Q: What does PBEsol give for chalcopyrite AgGaTe<sub>2</sub>?
A: The shear modulus (VRH average) is 18.12 GPa, the Hill Young's modulus E<sub>H</sub> is 48.41 GPa, the second-order elastic constant C<sub>11</sub> is 65.70 GPa, the second-order elastic constant C<sub>12</sub> is 41.68 GPa and the second-order elastic constant C<sub>13</sub> is 41.49 GPa.

Q: What does PET-OMat-S (machine-learned potential) give for monoclinic FeCoB<sub>2</sub> in P2<sub>1</sub>/m, monoclinic?
A: The shear modulus (VRH average) is 144.3 GPa, the Hill Young's modulus E<sub>H</sub> is 369.3 GPa, the isotropic Poisson ratio (VRH) is 0.280, the isotropic aggregate V<sub>P</sub> is 8.088 km/s, the polycrystalline transverse sound velocity is 4.471 km/s and the Debye temperature from elastic constants is 746.4 K.

Q: What does PET-OMat-S (machine-learned potential) give for tetragonal Ti<sub>2</sub>PN in P4/mmm, tetragonal?
A: The shear modulus (VRH average) is 92.51 GPa, the Hill Young's modulus E<sub>H</sub> is 237.3 GPa, the second-order elastic constant C<sub>11</sub> is 302.2 GPa, the second-order elastic constant C<sub>12</sub> is 151.3 GPa, the second-order elastic constant C<sub>13</sub> is 88.11 GPa and the second-order elastic constant C<sub>33</sub> is 376.4 GPa.

Task: estimate the MACE-MPA-0 (machine-learned potential) result for rhombohedral Pd<sub>2</sub>Pt<sub>3</sub> in R-3m, rhombohedral.
Answer: shear modulus (VRH average) 58.24 GPa, Hill Young's modulus E<sub>H</sub> 160.1 GPa, second-order elastic constant C<sub>11</sub> 323.9 GPa, second-order elastic constant C<sub>12</sub> 175.8 GPa, second-order elastic constant C<sub>13</sub> 153.3 GPa and second-order elastic constant C<sub>33</sub> 308.4 GPa

Task: estimate the PET-OMat-S (machine-learned potential) result for rock-salt HgSe in Fm-3m.
Answer: shear modulus (VRH average) 20.71 GPa, Hill Young's modulus E<sub>H</sub> 55.02 GPa, second-order elastic constant C<sub>11</sub> 84.38 GPa, second-order elastic constant C<sub>12</sub> 37.85 GPa, second-order elastic constant C<sub>44</sub> 19.17 GPa and isotropic Poisson ratio (VRH) 0.328
In experiments on HgSe (F-43m), the shear modulus is 14.8 GPa (isotropic average of measured elastic constants) and the Poisson's ratio is 0.361 (isotropic average of measured elastic constants).

Q: What does SevenNet-0 (machine-learned potential) give for cubic Sn in Fm-3m, cubic?
A: The shear modulus (VRH average) is 3.89 GPa, the Hill Young's modulus E<sub>H</sub> is 11.37 GPa, the ΔE (vs. I4/mmm phase) is -11.74 meV/atom, the isotropic Poisson ratio (VRH) is 0.461, the isotropic aggregate V<sub>P</sub> is 2.752 km/s and the polycrystalline transverse sound velocity is 0.743 km/s.
In experiments on Sn (I41/amd), the shear modulus is 18.4 GPa (cast), the Poisson's ratio is 0.33 (293 K, annealed), the longitudinal speed of sound is 3380 m/s (293 K) and the transverse speed of sound is 1.67 km/s (298 K). In experiments on Sn (β, I41/amd), the Young's modulus is 50 GPa.

Q: What does MACE-MPA-0 (machine-learned potential) give for orthorhombic ordered Sn<sub>0.25</sub>Si<sub>0.75</sub>O<sub>2</sub> in Immm, orthorhombic?
A: The shear modulus (VRH average) is 150.3 GPa, the Hill Young's modulus E<sub>H</sub> is 375.1 GPa, the isotropic Poisson ratio (VRH) is 0.248, the isotropic aggregate V<sub>P</sub> is 9.494 km/s, the polycrystalline transverse sound velocity is 5.496 km/s and the Debye temperature from elastic constants is 866.6 K.

Task: estimate the MACE-MPA-0 (machine-learned potential) result for monoclinic YLaSi<sub>2</sub>O<sub>7</sub> in C2, monoclinic.
Answer: shear modulus (VRH average) 46.71 GPa, Hill Young's modulus E<sub>H</sub> 124.1 GPa, isotropic Poisson ratio (VRH) 0.329, isotropic aggregate V<sub>P</sub> 6.568 km/s, polycrystalline transverse sound velocity 3.319 km/s and Debye temperature from elastic constants 458.6 K

Q: What does r2SCAN give for zinc-blende ZnTe?
A: The shear modulus (VRH average) is 25.95 GPa, the Hill Young's modulus E<sub>H</sub> is 66.42 GPa, the second-order elastic constant C<sub>11</sub> is 72.75 GPa, the second-order elastic constant C<sub>12</sub> is 39.00 GPa and the second-order elastic constant C<sub>44</sub> is 34.63 GPa.
Measurements on it find a shear modulus of 23.5 GPa, a Young's modulus of 61.1 GPa, a C11 of 71.3 GPa (cubic), a C12 of 42.3 GPa and a C44 of 30.8 GPa (cubic).

Task: estimate the SevenNet-0 (machine-learned potential) result for monoclinic NaBiO<sub>3</sub> in C2/m, monoclinic.
Answer: shear modulus (VRH average) 24.17 GPa, Hill Young's modulus E<sub>H</sub> 62.83 GPa, ΔE (vs. R-3c phase) -54.17 meV/atom, isotropic Poisson ratio (VRH) 0.300, isotropic aggregate V<sub>P</sub> 3.788 km/s and polycrystalline transverse sound velocity 2.026 km/s

Task: estimate the PET-OMat-S (machine-learned potential) result for FeNiTi2O6 in R3.
Answer: shear modulus (VRH average) 62.47 GPa, Hill Young's modulus E<sub>H</sub> 166.4 GPa, second-order elastic constant C<sub>11</sub> 289.3 GPa, second-order elastic constant C<sub>12</sub> 148.1 GPa, second-order elastic constant C<sub>13</sub> 101.8 GPa and second-order elastic constant C<sub>33</sub> 226.7 GPa

Q: What does PET-OMat-S (machine-learned potential) give for hexagonal HfZr<sub>5</sub>N<sub>6</sub> in P-6m2, hexagonal?
A: The shear modulus (VRH average) is 141.0 GPa, the Hill Young's modulus E<sub>H</sub> is 352.0 GPa, the second-order elastic constant C<sub>11</sub> is 445.0 GPa, the second-order elastic constant C<sub>12</sub> is 139.1 GPa, the second-order elastic constant C<sub>13</sub> is 113.1 GPa and the second-order elastic constant C<sub>33</sub> is 476.8 GPa.

Q: What does PET-MAD-S 1.6 (machine-learned potential) give for rhombohedral Al<sub>4</sub>NP<sub>2</sub>As in R3m, rhombohedral?
A: The shear modulus (VRH average) is 46.10 GPa, the Hill Young's modulus E<sub>H</sub> is 118.4 GPa, the second-order elastic constant C<sub>11</sub> is 144.4 GPa, the second-order elastic constant C<sub>12</sub> is 69.36 GPa, the second-order elastic constant C<sub>13</sub> is 46.55 GPa and the second-order elastic constant C<sub>33</sub> is 213.8 GPa.

Q: What does PET-OMAD-S (machine-learned potential) give for orthorhombic TaVN<sub>2</sub> in Imm2, orthorhombic?
A: The shear modulus (VRH average) is 224.0 GPa and the Hill Young's modulus E<sub>H</sub> is 542.0 GPa.

Q: What does PET-MAD-S 1.6 (machine-learned potential) give for Heusler TiAlRu2 in Fm-3m?
A: The shear modulus (VRH average) is 97.51 GPa, the Hill Young's modulus E<sub>H</sub> is 250.0 GPa, the second-order elastic constant C<sub>11</sub> is 329.1 GPa, the second-order elastic constant C<sub>12</sub> is 122.0 GPa, the second-order elastic constant C<sub>44</sub> is 93.65 GPa and the isotropic Poisson ratio (VRH) is 0.282.

Task: estimate the MACE-MPA-0 (machine-learned potential) result for trigonal Ag<sub>2</sub>CuSn in P3m1, trigonal.
Answer: shear modulus (VRH average) 14.21 GPa, Hill Young's modulus E<sub>H</sub> 39.87 GPa, second-order elastic constant C<sub>11</sub> 77.54 GPa, second-order elastic constant C<sub>12</sub> 58.38 GPa, second-order elastic constant C<sub>13</sub> 61.34 GPa and second-order elastic constant C<sub>33</sub> 108.6 GPa

Q: What does PET-OMAD-S (machine-learned potential) give for cubic Re<sub>3</sub>MoO<sub>12</sub> in Im-3m, cubic?
A: The shear modulus (VRH average) is 129.0 GPa, the Hill Young's modulus E<sub>H</sub> is 328.1 GPa, the isotropic Poisson ratio (VRH) is 0.272, the isotropic aggregate V<sub>P</sub> is 7.888 km/s, the polycrystalline transverse sound velocity is 4.414 km/s and the Debye temperature from elastic constants is 617.9 K.

Q: What does PET-MAD-S 1.6 (machine-learned potential) give for orthorhombic Pb<sub>4</sub>C<sub>3</sub>Ge in Amm2, orthorhombic?
A: The shear modulus (VRH average) is 30.51 GPa, the Hill Young's modulus E<sub>H</sub> is 78.80 GPa, the isotropic Poisson ratio (VRH) is 0.291, the isotropic aggregate V<sub>P</sub> is 3.430 km/s, the polycrystalline transverse sound velocity is 1.861 km/s and the Debye temperature from elastic constants is 220.3 K.

Task: estimate the PET-OMat-S (machine-learned potential) result for trigonal S in P3<sub>1</sub>21, trigonal.
Answer: shear modulus (VRH average) 3.90 GPa, Hill Young's modulus E<sub>H</sub> 9.63 GPa, second-order elastic constant C<sub>11</sub> 3.30 GPa, second-order elastic constant C<sub>12</sub> 0.89 GPa, second-order elastic constant C<sub>13</sub> -0.39 GPa and second-order elastic constant C<sub>33</sub> 84.34 GPa
In experiments on S (Fddd), the Young's modulus is 19.5 GPa. In experiments on S (amorphous, glassy), the shear modulus is 2.1 GPa (273 K).

Task: estimate the PET-OMat-S (machine-learned potential) result for rhombohedral RuNiSi<sub>4</sub> in R-3m, rhombohedral.
Answer: shear modulus (VRH average) 31.95 GPa, Hill Young's modulus E<sub>H</sub> 89.50 GPa, second-order elastic constant C<sub>11</sub> 185.3 GPa, second-order elastic constant C<sub>12</sub> 132.1 GPa, second-order elastic constant C<sub>13</sub> 123.9 GPa and second-order elastic constant C<sub>33</sub> 226.4 GPa

Q: What does PET-OMAD-S (machine-learned potential) give for NbW2Mo2Si10 in Fmmm?
A: The shear modulus (VRH average) is 153.5 GPa and the Hill Young's modulus E<sub>H</sub> is 366.1 GPa.

Q: What does PET-OMAD-S (machine-learned potential) give for trigonal ordered Cd<sub>0.8</sub>Hg<sub>0.2</sub>S in P3m1, trigonal?
A: The shear modulus (VRH average) is 15.87 GPa, the Hill Young's modulus E<sub>H</sub> is 43.75 GPa, the second-order elastic constant C<sub>11</sub> is 82.03 GPa, the second-order elastic constant C<sub>12</sub> is 52.53 GPa, the second-order elastic constant C<sub>13</sub> is 44.07 GPa and the second-order elastic constant C<sub>33</sub> is 93.82 GPa.

Task: estimate the r2SCAN result for trigonal MgHg<sub>2</sub>SeTe<sub>2</sub> in P3m1, trigonal.
Answer: shear modulus (VRH average) 13.20 GPa, Hill Young's modulus E<sub>H</sub> 35.82 GPa, second-order elastic constant C<sub>11</sub> 63.43 GPa, second-order elastic constant C<sub>12</sub> 33.64 GPa, second-order elastic constant C<sub>13</sub> 28.39 GPa and second-order elastic constant C<sub>33</sub> 67.61 GPa

Task: estimate the SevenNet-0+D3(BJ) (machine-learned potential) result for tetragonal RbKMnF<sub>4</sub> in I4mm, tetragonal.
Answer: shear modulus (VRH average) 18.78 GPa, Hill Young's modulus E<sub>H</sub> 48.56 GPa, second-order elastic constant C<sub>11</sub> 73.63 GPa, second-order elastic constant C<sub>12</sub> 18.98 GPa, second-order elastic constant C<sub>13</sub> 23.40 GPa and second-order elastic constant C<sub>33</sub> 72.81 GPa